First-principles data

reaction Co(iPr-amd)* + H* → Co* + HiPr-amd* on Co(0001), HiPr-amd: N,N'-diisopropylacetamidine, iPr-amd: N,N'-diisopropylacetamidinate; optB88-vdW//rev-vdW-DF2 (remark: the same calculation in rev-vdW-DF2 missed its lab check; the saddle is only one stage's, and another may be higher; DFT didn't follow the whole path); activation barrier from the separately adsorbed reactants: 1.65 eV
one Cd atom on free-standing graphene with a divacancy, where it lands, in a periodic sheet of 70 atoms; r2SCAN+rVV10; work function (on the atom's side): 4.50 eV
I atom transfer from adsorbed SiBrI to the Si-terminated C54-TiSi$_{2}$(111) surface, leaving SiBr*; rev-vdW-DF2 (remark: this method missed its lab check; no saddle, as the path falls straight to the products); energy of the proposed path's top above the adsorbed reactant: 0.32 eV
Pd_5/GaN(10$\bar{1}$0) (clean surface), unreacted with the surface; PBEsol (remark: the same calculation in r2SCAN+rVV10 missed its lab check); energy of the heaped or upright form less the flat-lying form: -0.17 eV
clean w-ZnO(10$\bar{1}$0), ligand transfer O* + Hacac → O-H* + acac*, which hands acac to a top Zn atom (originally bonded to 3 O), 1.34 nm² surface cell; r2SCAN+rVV10 (remark: not checked against measurements); adsorption energy before reaction (negative if bound): -1.56 eV; reaction energy (from the separated reactants to the product): -2.01 eV; reaction energy (from the separated reactants to the product, in the surface's lowest form found): -2.41 eV
Hf-alloyed SrTiO$_{3}$ perovskite with 1 Hf on the Ti sublattice per 4 formula units, (111) film clamped to the lattice of SrRuO3, space group P1, pseudocubic axes a ≤ b ≤ c, single domain at 0 K and fixed strain; PBEsol (remark: the same calculation in r2SCAN+rVV10 missed its lab check; functionals disagree over twofold along one direction; for one orientation of the dopants; the cell is polar, so this may be a frozen ferroelectric's response; omits the quantum motion that keeps real SrTiO3 non-polar); mean static permittivity: 137; static permittivity normal to the film: 148; static permittivity along a: 190; static permittivity along b: 166; static permittivity along c: 54.0
amorphous SiO$_{2}$ with 4.1 OH per 100 Å² of surface, reaction O-[C4H12NSi]* + Ru(EtCp)2 → O-Ru(EtCp)* + [C4H12NSi]EtCp (Ru(EtCp)2 = bis(ethylcyclopentadienyl)ruthenium) at a full inhibitor layer of bis(dimethylamino)dimethylsilane (bound by SiMe2(NMe2)2 + H* → SiC4H12N* + C2H7N; 2.1 per nm²), in-plane cell area 1.45 nm², pressure of the gas 10 Pa; transition-state theory on rev-vdW-DF2//r2SCAN+rVV10 (remark: not checked against measurements; from a constrained structure, not a true saddle; one patch of a glass that a learned potential made; the slab has a lower form; with estimated vibrations); log10 of the rate constant of the reaction from the adsorbed state in s⁻¹ (250 °C): -29.4
clean Si(001)-(2×1) surface, band of the bend of SiH bonded to two Cl and Ge (the lower in wavenumber of 2 such; one mode per cell) at the reacting site after the step SiH2Cl2(g) → SiHCl2* + H* (at the two atoms of one dimer (bare Ge and bare Ge)), cell area 2.4 nm²; r2SCAN+rVV10 (remark: not checked against measurements; this method's intensities are noisy on Si and Ge, and weak ones by twofold or more; the product may have lower forms); infrared intensity (per cell, field normal to the surface): 78 km/mol
gas-phase oxidative addition Pt(acac)2 + HCl → PtH(acac)2Cl, acac: acetylacetonate; ωB97X-D3(BJ) (remark: a species has a lower, rearranged form); Hirshfeld charge on the Pt in the product: 0.58 e
adlayer of atomic Br on Al-terminated γ-TiAl(110), surface cell area 1.37 nm²; rev-vdW-DF2 (remark: the surface itself rearranges; at best metastable in rev-vdW-DF2; may be far too high, as forms that rebuild the surface were set aside); work function (9.5 per nm²): 5.35 eV; mean Bader charge per adsorbate (9.5 per nm²): -0.75 e
the aqueous reaction H2O2 + H10OSi5 (SMILES O[SiH]1[SiH2][SiH2][SiH2][SiH2]1) → H2O + H10O2Si5 (SMILES O[SiH]1O[SiH2][SiH2][SiH2][SiH2]1), undissociated molecules at 1 mol/L in pure water, no explicit solvent; r2SCAN-D4/SMD//B3LYP-D4 (remark: checked against only a few measurements); Gibbs energy of reaction at 25 °C: -512.8 kJ/mol
tetragonal Pd$_{2}$YSi$_{2}$ [I4/mmm]; PBEsol; lattice constant a: 4.0952 Å; lattice constant c: 9.9142 Å [experiment: a = 4.128, c = 9.857 Å (powder, X-ray diffraction)]